Simulation summary

Within PBEsol, rhombohedral Ca2N (calcium nitride) (space group R-3m) ((0001) in-plane biaxial strain of +0.75%) is found to have a volume of 23.5 Å³ per atom. In experiments on unstrained Ca2N (R-3m), the volume is 24.02 Å³/atom (298 K, diffraction).
Within PBE, wurtzite ZnO (space group P63mc) (P = 8 GPa) is found to have a volume of 11.7 Å³ per atom. Measurements on ZnO (P63mc) at ambient pressure find a volume of 11.90 Å³/atom (293 K, diffraction).
CsK2Sb (space group Fm-3m) was studied in AM05, where its volume equals 40.2 Å³ per atom.
Within PBEsol, tetragonal Y2ScInN4 (yttrium scandium indium nitride) (space group P4mm) is found to have a volume of 13.2 Å³ per atom.
Within PET-OMAD-S (machine-learned potential), Ruddlesden-Popper Sr2TiO4 (space group I4/mmm) (at 8 GPa) is found to have a volume of 12.7 Å³ per atom. In experiments on Sr2TiO4 (I4/mmm) at ambient pressure, the volume is 13.58 Å³/atom (diffraction).
cubic ZnCd3Se4 (zinc cadmium selenide) (space group P-43m) was studied in PBE, where its volume equals 28.0 Å³ per atom.
Within PBEsol, Sc2AlN3 (space group P-3m1) (+1% biaxial strain in the (10-10) plane) is found to have a volume of 10.4 Å³ per atom.
Within PBEsol, monoclinic AlBN2 (space group Cm) is found to have a volume of 8.1 Å³ per atom.
Within PBE, MgCu2-type Al2La is found to have a volume of 22.6 Å³ per atom.
CdI2-type PdTe2 (P = 2 GPa) was studied in r2SCAN, where its volume equals 24.2 Å³ per atom. When PdTe2 (P-3m1) at ambient pressure is measured, the volume is 23.90 Å³/atom (113 K, diffraction).
Within PBE, Ta (space group Im-3m) (+0.5% biaxial strain in the (001) plane) is found to have a volume of 18.4 Å³ per atom. Measurements on unstrained Ta (Im-3m) find a volume of 18.01 Å³/atom (diffraction).
Within r2SCAN, rhombohedral intermetallic Li3Al2 (space group R-3m) is found to have a volume of 16.2 Å³ per atom.
beta-SiC (-2.4% strain applied along the [110] axis) was studied in PBE+D3(BJ), where its volume equals 10.1 Å³ per atom. As measured, unstrained SiC (F-43m) has a volume of 10.35 Å³/atom (diffraction).
Cr (space group Im-3m) (at 2 GPa) was studied in MEAM (force field), where its volume equals 11.8 Å³ per atom. In experiments on Cr (Im-3m) at ambient pressure, the volume is 11.99 Å³/atom (diffraction).
Within SevenNet-l3i5 (machine-learned potential), CuAu-ordered GaAlAs2 (-2.4% strain applied along the [001] axis) is found to have a volume of 23.6 Å³ per atom.
Pt (space group Fm-3m) (at 5 GPa) was studied in PBEsol, where its volume equals 14.8 Å³ per atom. In the lab, Pt (Fm-3m) at ambient pressure shows a volume of 15.09 Å³/atom (diffraction).
Within PBE, cubic Cu (space group Fm-3m) is found to have a volume of 12.1 Å³ per atom. Experiment gives Cu (Fm-3m) a volume of 11.49 Å³/atom (180 K, diffraction).
Within AM05, cubic LaB6 (lanthanum boride) (space group Pm-3m) is found to have a volume of 10.1 Å³ per atom. As measured, it has a volume of 10.26 Å³/atom (diffraction).
Within PBEsol, tetragonal intermetallic Al2TaRu3 (space group P4/mmm) is found to have a volume of 14.0 Å³ per atom.
Within r2SCAN, rhombohedral intermetallic RuRh (space group R-3m) is found to have a volume of 13.6 Å³ per atom.
antifluorite Li2S (space group Fm-3m) (at 6 GPa) was studied in PBEsol, where its volume equals 13.4 Å³ per atom. In the lab, Li2S (Fm-3m) at ambient pressure shows a volume of 15.62 Å³/atom (diffraction).
B2NP (space group P-4m2) (+1% uniaxial strain along [001]) was studied in GFN1-xTB (tight binding), where its volume equals 8.9 Å³ per atom.
Within r2SCAN, rock-salt PbTe is found to have a volume of 34.9 Å³ per atom. Experimentally, it has a volume of 33.90 Å³/atom (diffraction).
fcc Tc was studied in LDA, where its volume equals 13.9 Å³ per atom. Measurements on Tc (P63/mmc) find a volume of 14.30 Å³/atom (diffraction).